Calculated properties

HISS predicts that 4H-Ag in P63/mmc has a minimum optical phonon frequency ω_min at the Γ point (imaginary modes negative) of 44.70 cm⁻¹. r2SCAN gives Ru5RhAl6 in P4/mmm a ρ(300 K) of 9 uOhm cm. LDA (VWN) gives Co4NiAu in P4/mmm a near-Fermi-level density of states (DOS, window half-width ≈ 0.2 eV) of 1.019 states/eV per atom, a spin polarization around the Fermi energy of -65.49 % and a maximum atom-resolved spin moment of 1.647 μB. r2SCAN gives BaNi3Li2 in P6/mmm (using the BaNi3Zn2 cell parameters) a calculated Eg of 0.0 eV. HSE12s predicts that MgZnO2 in P4/mmm has a calculated Eg of 4.1 eV. Measurements on MgZnO2 (alloy, P63mc) find a band gap of 4.5 eV (film). r2SCAN+D3(BJ) predicts that Y4Ge2BrCl3 in Cm has a mean nearest-neighbour (NN) distance of chlorine for a coordination number of 3 of 2.814 Å and a mean nearest-neighbour (NN) distance of bromine for a coordination number of 3 of 2.947 Å. PBEsol predicts that Y3Lu3Ru4In2 in I4/mmm has a near-Fermi-level density of states (DOS, window half-width ≈ 0.4 eV) of 0.525 states/eV per atom, a polycrystalline shear modulus in the Voigt-Reuss-Hill approximation of 46.34 GPa, a polycrystalline Young's modulus (Hill) of 120.1 GPa, a highest zone-center phonon frequency of the computed cell of 200.8 cm⁻¹, an enthalpy of mixing ΔH_mix from the P4/mmm end members Y3Ru2In and Lu3Ru2In of 4.736 meV/atom and an isotropic Poisson ratio (VRH) of 0.296. MACE-MPA-0 (machine-learned potential) predicts that ZrTi2CuCd2 in I4/mmm has a mean atomic volume of 18 Å3/atom.